DFT results

Measurements on unstrained InNa3P2 (P21/c) find a band gap of 1.37 eV (powder, UV-Vis reflectance).
Q: What does TASK give for InNa$_3$P$_2$ (space group Ibam) (under biaxial strain of -3% in the (001) plane, other dimensions fixed)?
A: The theoretical VBM–CBM gap is 2.16 eV.

Q: What does HISS give for SnP (space group Cm) (remark: doubtful)?
A: The theoretical VBM–CBM gap is 0.55 eV.

Task: estimate the RS-DDH result for Li2SrSe2 (space group P-3m1).
Answer: theoretical VBM–CBM gap 4.38 eV

Task: estimate the HSE06 hybrid DFT result for ordered Sn$_{0.5}$Si$_{2.5}$N$_4$ (space group Pm).
Answer: theoretical VBM–CBM gap 4.52 eV

As measured, SrS2 (C2/c) has a band gap of 2.47 eV (nanostructure, diffuse reflectance).
Task: estimate the HSE12 result for SrS$_2$ (space group I4/mcm).
Answer: theoretical VBM–CBM gap 2.75 eV

Q: What does DD-r2SCANH give for ordered LiIn$_{0.5}$Ga$_{0.5}$Se$_2$ (space group I$\bar{4}$) (in the unit cell of Li$_2$InGaS$_4$)?
A: The theoretical VBM–CBM gap is 3.82 eV.

Q: What does r2SCAN meta-GGA give for LiAg$_2$AsTe$_4$ (space group I$\bar{4}$) (remark: doubtful: the gap is so narrow that the bands may be crossed or inverted)?
A: The theoretical VBM–CBM gap is 0.05 eV.

Task: estimate the r2SCAN+D3(BJ) result for TiTa2V3N6 (space group P3m1).
Answer: theoretical VBM–CBM gap 0.00 eV

Task: estimate the mBJ result for C$_2$INO (space group P$\bar{1}$).
Answer: theoretical VBM–CBM gap 3.34 eV

Task: estimate the DFT (PBEsol) result for SrScCuTe3 (space group Cmcm) (on the lattice of BaScCuTe3).
Answer: theoretical VBM–CBM gap 0.22 eV

Q: What does r2SCAN+rVV10 give for InZnCoHf (space group Imm2)?
A: The theoretical VBM–CBM gap is 0.00 eV.

Task: estimate the SG4 result for Zn$_2$PdLaCa (space group C2).
Answer: theoretical VBM–CBM gap 0.00 eV

Q: What does HSE06 hybrid DFT give for Cd$_2$Pt$_4$YCa$_3$ (space group C2)?
A: The theoretical VBM–CBM gap is 0.00 eV.

Task: estimate the DFT-LDA result for HfLa$_2$MgO$_6$ (space group R$\bar{3}$).
Answer: theoretical VBM–CBM gap 4.28 eV

Experimentally, BiCuS2 (Pnma) has a band gap of 1.65 eV.
Task: estimate the HSE12s result for BiCuS$_2$ (space group I$\bar{4}$2d).
Answer: theoretical VBM–CBM gap 1.24 eV

Measurements on unstrained Sn2Au (Pbca) find a band gap of 0 eV (a metal, no gap).
Q: What does HSE06 hybrid DFT give for Sn$_2$Au (space group Pnnm) ((010)-plane biaxial strain: +3%)?
A: The theoretical VBM–CBM gap is 0.00 eV.

Q: What does OFR2 give for Au$_2$Pd$_2$Mo (space group P$\bar{3}$m1)?
A: The theoretical VBM–CBM gap is 0.00 eV.

Q: What does WC give for In$_2$SSe$_2$ (space group Cc)?
A: The theoretical VBM–CBM gap is 0.85 eV.

Task: estimate the DFT-LDA result for P$_2$Se (space group P2$_1$/m).
Answer: theoretical VBM–CBM gap 0.00 eV

Q: What does DD-RSH-CAM give for InGa2P2As (space group I-4m2) (at 6 GPa)?
A: The theoretical VBM–CBM gap is 1.92 eV.

Q: What does HISS give for ordered Ge$_{0.1}$Sn$_{0.9}$ (space group R3m)?
A: The theoretical VBM–CBM gap is 0.00 eV.

Q: What does HSE06 hybrid DFT give for BiTeF (space group P6$_3$mc) ((0001)-plane biaxial strain: -1%)?
A: The theoretical VBM–CBM gap is 2.22 eV.

Q: What does optB86b-vdW give for Ru$_6$WNbSi$_4$ (space group I4/mmm)?
A: The theoretical VBM–CBM gap is 0.00 eV.

Q: What does r2SCAN+SOC give for SnMg$_3$O (space group Pm$\bar{3}$m)?
A: The theoretical VBM–CBM gap is 0.00 eV.

Task: estimate the DFT-LDA result for BiY$_6$O$_{12}$ (space group R$\bar{3}$).
Answer: theoretical VBM–CBM gap 0.00 eV

Q: What does HSE06+D3 give for Cl (space group P2$_1$/c) (remark: doubtful: it relaxed to a cell whose proportions differ from the given one's by over 8%)?
A: The theoretical VBM–CBM gap is 4.37 eV.

Task: estimate the r2SCAN+D3(BJ) result for LuY$_3$B$_4$ (space group Cm).
Answer: theoretical VBM–CBM gap 0.00 eV

Task: estimate the DD-PBE0 result for PtS2Cl6 (space group P-1) (at 8 GPa).
Answer: theoretical VBM–CBM gap 2.92 eV

In experiments on Ga2MgSe4 (defect chalcopyrite-like, tetragonal, I-4), the band gap is 2.96 eV (powder, 300 K, UV-Vis-NIR diffuse reflectance).
Task: estimate the revPBE0 result for Ga$_2$MgSe$_4$ (space group P$\bar{4}$2m).
Answer: theoretical VBM–CBM gap 2.99 eV

Task: estimate the r2SCAN+D3(BJ)-ATM result for AlGa$_2$NAs$_2$ (space group Cm).
Answer: theoretical VBM–CBM gap 0.00 eV

Q: What does r2SCAN meta-GGA give for CsNO$_2$ (space group Imm2)?
A: The theoretical VBM–CBM gap is 2.85 eV.

Q: What does HSE06 hybrid DFT give for InZn$_3$ScO$_6$ (space group R3m) (under 2 GPa pressure)?
A: The theoretical VBM–CBM gap is 3.08 eV.